Simulation summary

TiWSi4 (Amm2), -1.2% biaxial strain in the (001) plane; DFT (PBE); average volume per atom 13.9 A^3/atom
Cs2CO3 (P63/mcm, no. 193); DFT (PBEsol); hole conductivity effective mass (directional harmonic mean) 1.861 m₀
GaBAs2 (R3m), -1% biaxial strain in the (10-10) plane; DFT (PBEsol); average volume per atom 17.9 A^3/atom
BaSb2O6 (P-31m, no. 162), -1.2% biaxial strain in the (11-20) plane; DFT (PBEsol); softest optical mode frequency at q = 0 (negative if unstable) 94.37 1/cm; mean high-frequency relative permittivity 3.506; long-wavelength index of refraction (isotropic average) 1.872
Pb2ZrTiO6 (Pmm2, no. 25); r2SCAN meta-GGA; ΔH_f -2.66 eV atom⁻¹
rutile RuO2, -3.6% biaxial strain in the (001) plane; PET-OMAD-S (machine-learned potential); average volume per atom 9.8 A^3/atom [expt.: unstrained RuO2 (P42/mnm): volume = 10.45 Å³/atom (diffraction)]
Ga6NAs5 (P3m1, no. 156); MACE-MPA-0+D3(BJ) (machine-learned potential); incompressibility 76 GPa
Cu4In3Sn (Pmm2, no. 25), -1.2% uniaxial strain along [001]; r2SCAN meta-GGA; maximum first-shell Sn–neighbour separation r_max 2.797 Å; mean lateral strain ε_lat 0.454 %
InNaSe (P4/mmm); WC (remark: doubtful); near-Fermi-level density of states (DOS, window half-width ≈ 0.2 eV) 0.336 states/eV per atom
HAsTe3 (R-3, no. 148); r2SCAN meta-GGA (remark: doubtful: it includes the strain energy of another functional's geometry); ΔH_f 0.34 eV atom⁻¹
WMoSe3Te (P3m1, no. 156), -2.25% uniaxial strain along [11-20], other dimensions held; GLLB-SC (remark: doubtful); electron effective mass m* 0.51 m₀
Mo2S3Se (R3m), -3% biaxial strain in the (0001) plane, other dimensions held; GFN1-xTB (tight binding) (remark: doubtful: it relaxed to a cell whose proportions differ from the given one's by over 8%); strain energy per atom 19.85 meV atom⁻¹; average in-plane stress (σ_xx + σ_yy)/2 (tensile > 0) -6.173 GPa
ScCu2GaO4 (P-3m1, no. 164), at 12 GPa; DFT (PBEsol); a-axis length 2.994 Å; lattice parameter c 11.31 Å; ρ_calc 5.784 g cm⁻³; ⟨d_NN⟩ 1.851 Å; shortest O–neighbor distance in the first coordination shell 1.791 Å; maximum first-shell O–neighbour separation r_max 1.984 Å
SrFePbBi (I4/mmm, no. 139); DFT (PBEsol) (remark: not the ground state); magnetization M 0.63 μ_B/atom
alpha-NaS (P-62m, no. 189), at 2 GPa; DFT (PBE); a-axis length 7.507 Å; lattice parameter c 5.271 Å; ρ_calc 2.132 g cm⁻³; ⟨d_NN⟩ 2.492 Å; shortest S–neighbor distance in the first coordination shell 2.126 Å; maximum first-shell S–neighbour separation r_max 2.148 Å [expt.: NaS (α, Na2O2 type, P-62m) at ambient pressure: a = 7.629, c = 5.394 Å (X-ray diffraction), density = 2.01 g/cm³]
ScInAlN3 (P3m1); mBJ; computed energy gap 2.65 eV
Sn4Ge7Si (P3m1, no. 156); DFT (PBEsol); average volume per atom 26.4 A^3/atom
PbGeO2 (Cm); rev-vdW-DF2; average volume per atom 17.5 A^3/atom
SnGeTe2 (Cm), +2.4% shear strain between [001] and [010]; DFT-LDA; computed energy gap 0.17 eV
ordered InSe0.25S0.75 (Pm, no. 6); DFT (PBE); computed energy gap 0.73 eV
WMoN (R3m, no. 160), at 6 GPa; r2SCAN meta-GGA; near-Fermi-level density of states (DOS, window half-width ≈ 0.2 eV) 0.518 states/eV per atom; mean carrier speed at the Fermi energy 4.062 10⁵ m/s
Hf4Zr3Sn (Pmm2); DFT-LDA; near-Fermi-level density of states (DOS, window half-width ≈ 0.2 eV) 0.912 states/eV per atom
ordered Ge0.5Si0.5O2 (Cmmm, no. 65); r2SCAN meta-GGA; ΔH_f -2.37 eV atom⁻¹
ordered Hf0.5Zr0.5N (P4/mmm, no. 123); DFT (PBE); softest optical mode frequency at q = 0 (negative if unstable) 175.2 1/cm
AgO (P42/mmc), +1.6% biaxial strain in the (001) plane; r2SCAN meta-GGA (remark: without LO-TO splitting); highest Γ-point phonon frequency 461 1/cm
NaAsF6 (Fm-3m, no. 225); DFT (PBEsol); mean high-frequency relative permittivity 1.743; long-wavelength index of refraction (isotropic average) 1.320; n_e − n_o 0.000
GaBNP (P3m1, no. 156), at 4 GPa; r2SCAN+rVV10; relative volume change -6.738 %
Bi2Te3 (R-3m), +1.6% biaxial strain in the (0001) plane, other dimensions held; PBE+D3(BJ); ⟨d_NN⟩ 3.125 Å; shortest Te–neighbor distance in the first coordination shell 3.089 Å; maximum first-shell Te–neighbour separation r_max 3.268 Å
NaAgS (I4/mmm, no. 139); r2SCAN meta-GGA; computed energy gap 2.20 eV
ordered Si0.5Ge2.5N4 (Pm, no. 6); DFT (PBEsol); computed energy gap 2.31 eV
YInGa2O6 (R3, no. 146), +1% biaxial strain in the (10-10) plane; DFT (PBE); strain energy per atom 1.576 meV atom⁻¹; average in-plane stress (σ_xx + σ_yy)/2 (tensile > 0) 2.301 GPa
3R-MoS2, at 2 GPa; PBE+D3(BJ) (remark: without LO-TO splitting); highest Γ-point phonon frequency 467 1/cm [expt.: MoS2 (P63/mmc) at ambient pressure: highest zone-centre phonon = 470 cm⁻¹ (300 K, infrared reflectivity)]